Simulation summary

fcc Ir (space group Fm-3m), -3% biaxial strain in the (110) plane / GFN1-xTB (tight binding) / energy relative to the unstrained cell 37.13 meV/atom / mean in-plane stress, positive in tension -11.92 GPa
In2NP (space group P3m1), P3m1 order with 12% unlike pairs / DFT-r2SCAN / energy relative to the P3m1 order with 25% unlike pairs -10.96 meV/atom
alpha-O3SiSr / B3PW91 / calculated band gap 6.77 eV
H4SeY2 (space group R-3m, No. 166) / MGGAC / mean electron mass 0.55 m_e
bcc Fe / PBEsol+SOC / density of states within about 0.2 eV of the Fermi level 0.949 states/eV per atom / largest spin moment on one atom 2.071 μB / largest orbital moment on one atom, in size 0.044 μB; vs experimental value: ordered moment = 2.18 μB (for Fe, net of 3d and 4s parts, neutron diffraction)
K7Li5Sb4O16 (space group P2) / DFT-HSE06 / calculated band gap 4.02 eV
CrIn (space group P4/nmm, No. 129) / DFT-HSE06 (remark: not the ground state; doubtful) / calculated band gap 0.00 eV
AlIn5N7Sb (space group R3m, No. 160) / PET-OMAD-S (machine-learned potential) / volume 12.3 Å³/atom
Ba4SSb2 (space group I4/mmm, No. 139) / r²SCAN+SOC / mean electron mass 0.31 m_e
Rb3FeH6 (space group Fm-3m) / DFT-HSE06 / energy of formation -0.01 eV/atom
Na2Se4SnZn (space group Fmm2, No. 42) / DFT-HSE06 / density 4.677 g/cm³ / mean distance to the nearest neighbour 2.672 Å / lattice constant a 10.84 Å / lattice constant b 10.87 Å / lattice constant c 19.75 Å
O5Sc2Sr2 (space group P4/mmm, No. 123) / DFT-r2SCAN / calculated band gap 2.48 eV
LuO6SbZr (space group P312, No. 149) / SevenNet-l3i5 (machine-learned potential) (remark: without LO-TO splitting) / top optical phonon 632 cm-1
Ag4AuIn3 (space group P2/m, No. 10) / WC / calculated band gap 0.00 eV
T′-CuLa2O4 (space group I4/mmm, No. 139), (100) in-plane biaxial strain of +0.8% / MACE-MPA-0 (machine-learned potential) / volume 14.8 Å³/atom; vs experimental value: unstrained CuLa2O4 (Cmce): volume = 13.63 Å³/atom (diffraction)
BaBiCuS3 (space group Cmcm, No. 63) / HLE16 / calculated band gap 2.05 eV
FeNi2Ge (space group Fm-3m) / DFT-PBEsol / net moment 0.79 μB/atom
MoP2 (space group Cmc21, No. 36), (001) in-plane biaxial strain of +0.8% / DFT-r2SCAN / longest distance from Mo to its first shell of neighbours 2.527 Å / strain normal to the (001) plane -0.524 %
Sc2ZrTiCo4 (space group P4/mmm) / DFT-PBEsol / energy of formation -0.35 eV/atom
Cu2In2Pd3 (space group C2/m, No. 12) / PET-OMat-S (machine-learned potential) / bulk modulus 126 GPa
BiS (space group P-3m1), +3.6% shear strain between [1-100] and [0001] / DFT (LDA) (remark: doubtful) / density of states within about 0.4 eV of the Fermi level 0.153 states/eV per atom
Hg2SbZr (space group I-4m2, No. 119) / PET-OMAD-S (machine-learned potential) / energy of formation -0.22 eV/atom
V3GaC (space group Cmcm), at 1.5 GPa / DFT-PBEsol / reflectance at 589 nm 49.21 % / refractive index at 589 nm 3.302 / extinction coefficient at 589 nm 2.738 / refractive index at 193 nm 1.897 / extinction coefficient at 193 nm 2.244
CsNa2PSe4 (space group I-42m, No. 121) / DFT-HSE06 / volume 31.6 Å³/atom